First-principles data

Crystal	Symmetry	Case	Method	Remark	Result	observed
GeSi2N4	Pm	+1% uniaxial strain along [100]	DFT-PBE	-	a 7.864 Å; b lattice parameter 2.981 Å; cell parameter along the c axis 7.809 Å; mass density 3.873 g cm⁻³; average nearest-neighbor distance ⟨dNN⟩ 1.759 Å; shortest bond length from N to its first coordination sphere 1.732 Å	-
ordered W₀.₈Mo₀.₂	R-3m	+2% isotropic strain within the (0001) plane	DFT-PBEsol	-	a 4.542 Å; cell parameter along the c axis 13.43 Å; mass density 17.27 g cm⁻³; average nearest-neighbor distance ⟨dNN⟩ 2.684 Å; shortest bond length from W to its first coordination sphere 2.682 Å; distance from W to its farthest first-shell neighbor 2.773 Å	-
GeSi₂	Imma	external pressure of 3 GPa	DFT-PBEsol	-	a 3.859 Å; b lattice parameter 11.58 Å; cell parameter along the c axis 5.455 Å; mass density 3.509 g cm⁻³; average nearest-neighbor distance ⟨dNN⟩ 2.347 Å; shortest bond length from Si to its first coordination sphere 2.330 Å	-
GeSi2O6	C222	+3% uniaxial strain along [001]	DFT-PBEsol	-	a 5.087 Å; b lattice parameter 8.909 Å; cell parameter along the c axis 5.837 Å; mass density 2.822 g cm⁻³; average nearest-neighbor distance ⟨dNN⟩ 1.633 Å; shortest bond length from O to its first coordination sphere 1.617 Å	-
TmN	Fm-3m	-	DFT-PBEsol	not the ground state	a 4.753 Å; mass density 11.32 g cm⁻³; average nearest-neighbor distance ⟨dNN⟩ 2.376 Å	a = 4.8 Å (powder), density = 10.84 g/cm³ (NaCl type)
Pb₂TiSnO₆	I4/m	-	DFT (LDA)	-	a 5.569 Å; cell parameter along the c axis 8.013 Å; mass density 9.048 g cm⁻³; average nearest-neighbor distance ⟨dNN⟩ 2.086 Å; shortest bond length from O to its first coordination sphere 1.944 Å; distance from O to its farthest first-shell neighbor 2.054 Å	-
hexagonal CrSi₂	-	-	DFT-PBE	-	a 4.405 Å; cell parameter along the c axis 6.361 Å; mass density 5.042 g cm⁻³; average nearest-neighbor distance ⟨dNN⟩ 2.471 Å; shortest distance between chromium and a neighbouring atom 2.473 Å	a = 4.426, c = 6.375 Å (single crystal, grown from tin flux, composition CrSi1.96), density = 4910 kg/m³ (C40)
Ga₂NP	P-4m2	-	DFT-PBE	-	a 3.569 Å; cell parameter along the c axis 5.022 Å; mass density 4.787 g cm⁻³; average nearest-neighbor distance ⟨dNN⟩ 2.128 Å; shortest bond length from P to its first coordination sphere 2.310 Å; distance from P to its farthest first-shell neighbor 2.310 Å	-
ZnSO4	F-43m	at 1.5 GPa	DFT-PBE	-	a 7.808 Å; mass density 2.253 g cm⁻³; average nearest-neighbor distance ⟨dNN⟩ 1.543 Å; shortest bond length from O to its first coordination sphere 1.470 Å; distance from O to its farthest first-shell neighbor 1.470 Å; relative volume change -1.952 %	ZnSO4 (orthorhombic, Pnma) at ambient pressure: density = 3.8 g/cm³ (298 K)
Zr₄Al₃	P6/mmm	-1.2% isotropic strain within the (0001) plane	DFT-r2SCAN	-	a 5.374 Å; cell parameter along the c axis 5.421 Å; mass density 5.461 g cm⁻³; average nearest-neighbor distance ⟨dNN⟩ 2.779 Å; shortest bond length from Zr to its first coordination sphere 2.595 Å; distance from Zr to its farthest first-shell neighbor 3.363 Å	unstrained Zr4Al3 (P6/mmm): density = 5.3 g/cm³ (theoretical density); unstrained Zr4Al3 (Z, P6/mmm): a = 5.433, c = 5.39 Å
ordered Sn₀.₅Si₀.₅O₂	Fmmm	external pressure of 6 GPa	DFT-PBE	doubtful	a 5.537 Å	-
ordered In₀.₇₅Al₀.₂₅N	C2/m	+1% uniaxial strain parallel to [001]	DFT-PBEsol	-	a 10.11 Å; b lattice parameter 4.535 Å; cell parameter along the c axis 9.116 Å; mass density 7.629 g cm⁻³; average nearest-neighbor distance ⟨dNN⟩ 2.165 Å; shortest bond length from Al to its first coordination sphere 2.076 Å	-
SnWO₅	I4mm	external pressure of 3 GPa	DFT-PBE	-	a 5.309 Å; cell parameter along the c axis 9.151 Å; mass density 4.925 g cm⁻³; average nearest-neighbor distance ⟨dNN⟩ 1.855 Å	-
ZrMoP2	Imm2	+1% uniaxial strain along [001]	DFT-PBEsol	-	a 3.238 Å; b lattice parameter 3.394 Å; cell parameter along the c axis 11.66 Å; mass density 6.455 g cm⁻³; average nearest-neighbor distance ⟨dNN⟩ 2.494 Å; shortest bond length from P to its first coordination sphere 2.434 Å	-
tetragonal MoO₂	-	-	DFT-PBEsol	-	a 4.616 Å; cell parameter along the c axis 3.159 Å; mass density 6.313 g cm⁻³; average nearest-neighbor distance ⟨dNN⟩ 1.990 Å	a = 4.847, c = 2.814 Å (diffraction); MoO2 (tugarinovite, P21/c): density = 6.46 g/cm³
Ga2AsP	P21/m	-	DFT-PBE	-	a 8.024 Å; b lattice parameter 3.978 Å; cell parameter along the c axis 11.28 Å; mass density 4.525 g cm⁻³; average nearest-neighbor distance ⟨dNN⟩ 2.392 Å; conventional unit cell angle β 90.65 degrees	-
PbSnTe₂	P4/mmm	-	DFT-PBEsol	-	a 4.504 Å; cell parameter along the c axis 6.371 Å; mass density 7.465 g cm⁻³; average nearest-neighbor distance ⟨dNN⟩ 3.185 Å; shortest bond length from Sn to its first coordination sphere 3.185 Å; distance from Sn to its farthest first-shell neighbor 3.185 Å	-
CrPd₃Co₂O₆	C2/m	+0.75% isotropic strain within the (001) plane	DFT-PBEsol	-	a 4.947 Å; b lattice parameter 8.570 Å; cell parameter along the c axis 6.139 Å; mass density 7.752 g cm⁻³; average nearest-neighbor distance ⟨dNN⟩ 1.925 Å; shortest bond length from Cr to its first coordination sphere 1.941 Å	-
PbCdSSe	R3m	-	DFT-PBEsol	-	a 4.076 Å; cell parameter along the c axis 19.92 Å; mass density 7.486 g cm⁻³; average nearest-neighbor distance ⟨dNN⟩ 2.815 Å; shortest bond length from Se to its first coordination sphere 2.837 Å; distance from Se to its farthest first-shell neighbor 3.008 Å	-
B2 W₀.₅Mo₀.₅	Pm-3m	-3% uniaxial strain parallel to [111]	DFT-PBEsol	-	a 3.132 Å; mass density 15.13 g cm⁻³; average nearest-neighbor distance ⟨dNN⟩ 2.641 Å; shortest bond length from Mo to its first coordination sphere 2.641 Å; distance from Mo to its farthest first-shell neighbor 2.736 Å; mean transverse strain ε_trans 0.936 %	-
Ba2Mn3As2O2	I-4m2	-	DFT-PBEsol	-	a 4.056 Å; cell parameter along the c axis 19.80 Å; mass density 6.336 g cm⁻³; average nearest-neighbor distance ⟨dNN⟩ 2.374 Å; shortest bond length from Ba to its first coordination sphere 2.719 Å; distance from Ba to its farthest first-shell neighbor 2.731 Å	-
Co₄NiGe	P-6m2	external pressure of 2.5 GPa	DFT-r2SCAN	-	a 3.972 Å; cell parameter along the c axis 4.895 Å; mass density 9.114 g cm⁻³; average nearest-neighbor distance ⟨dNN⟩ 2.318 Å; shortest bond length from Co to its first coordination sphere 2.293 Å; distance from Co to its farthest first-shell neighbor 2.618 Å	-
SiC	R3m	external pressure of 3 GPa	DFT-PBEsol	-	a 2.843 Å; cell parameter along the c axis 35.31 Å; mass density 3.232 g cm⁻³; average nearest-neighbor distance ⟨dNN⟩ 1.803 Å; shortest bond length from C to its first coordination sphere 1.525 Å; distance from C to its farthest first-shell neighbor 1.886 Å	SiC (6H, P63mc) at ambient pressure: density = 3.211 g/cm³ (theoretical full density)
Ta₂Nb₂AsP₃	Pmm2	-2.4% uniaxial strain parallel to [100]	DFT-r2SCAN	-	a 3.269 Å; b lattice parameter 3.396 Å; cell parameter along the c axis 11.59 Å; mass density 9.231 g cm⁻³; average nearest-neighbor distance ⟨dNN⟩ 2.534 Å; shortest bond length from Ta to its first coordination sphere 2.520 Å	-
RuCoAl₂	I4/mmm	-	DFT-PBEsol	-	a 4.112 Å; cell parameter along the c axis 11.70 Å; mass density 7.185 g cm⁻³; average nearest-neighbor distance ⟨dNN⟩ 2.518 Å	-
Hf₃ZrS₆Se₂	Pm	+3% isotropic strain within the (001) plane	PBE+D3(BJ)	-	a 6.487 Å; b lattice parameter 3.751 Å; cell parameter along the c axis 11.54 Å; mass density 5.780 g cm⁻³; average nearest-neighbor distance ⟨dNN⟩ 2.584 Å; shortest bond length from Zr to its first coordination sphere 2.564 Å	-
ordered Mo₀.₅W₀.₅S₂	P-6m2	+1% isotropic strain within the (0001) plane	PBE+D3(BJ)	-	a 3.182 Å; cell parameter along the c axis 12.06 Å; mass density 6.404 g cm⁻³; average nearest-neighbor distance ⟨dNN⟩ 2.410 Å; shortest bond length from W to its first coordination sphere 2.413 Å; distance from W to its farthest first-shell neighbor 2.413 Å	-
Bi4AsO4Br	C2/m	-2% uniaxial strain along [100]	DFT-PBE	-	a 12.67 Å; b lattice parameter 3.946 Å; cell parameter along the c axis 8.173 Å; mass density 8.828 g cm⁻³; average nearest-neighbor distance ⟨dNN⟩ 2.433 Å; shortest bond length from Br to its first coordination sphere 3.337 Å	-
AlTaS₄	Cmmm	+1% uniaxial strain parallel to [100]	DFT-PBEsol	-	a 8.090 Å; b lattice parameter 8.458 Å; cell parameter along the c axis 3.428 Å; mass density 4.760 g cm⁻³; average nearest-neighbor distance ⟨dNN⟩ 2.370 Å; shortest bond length from S to its first coordination sphere 2.329 Å	-
ZrO2	Pca21	-	DFT-PBE	-	a 5.325 Å; b lattice parameter 5.099 Å; cell parameter along the c axis 5.129 Å; mass density 5.878 g cm⁻³; average nearest-neighbor distance ⟨dNN⟩ 2.076 Å; shortest bond length from Zr to its first coordination sphere 2.045 Å	a = 5.26, b = 5.068, c = 5.077 Å (diffraction, on the paper's own axes); ZrO2 (monoclinic, P21/c): density = 5.83 g/cm³ (theoretical density)
Al₃BN₄	P3m1	-	DFT-PBE	-	a 3.011 Å; cell parameter along the c axis 19.43 Å; mass density 3.217 g cm⁻³; average nearest-neighbor distance ⟨dNN⟩ 1.770 Å	-
Gd₂Fe₁₅Cu₂	R-3m	-	PBE+U	-	a 8.477 Å; cell parameter along the c axis 12.21 Å	-